First-principles data

| Formula | Space group | Functional | Remark | Result | lab value |
|---|---|---|---|---|---|
| WCa3O6 | P21/c | r2SCAN meta-GGA | without LO-TO splitting | top optical phonon 812 cm⁻¹ | highest zone-centre phonon = 811 cm⁻¹ (powder, Raman) |
| RbNbB2O6 | Pmn21 | r2SCAN with independent particles and HSE06's gap, where absorption reaches 1 per μm | by direct transitions alone, 0.64 eV above the indirect gap | photon energy at which absorption reaches 1 per μm 5.47 eV | - |